Computed values

We ran MS1 on InScTeS5 (P1) and found that its electron effective mass m* is 1.09 m_0.
Experimentally, HfTiO4 (orthorhombic alpha-PbO2 type, disordered, Pbcn) has a formation enthalpy of -3.513 eV/atom (powder, 298 K, oxide-melt solution calorimetry with tabulated oxide enthalpies). When HfTiO4 (Pmmn) is calculated with LAK (remark: doubtful: it includes the strain energy of another functional's geometry), the E_form is -3.54 eV/atom.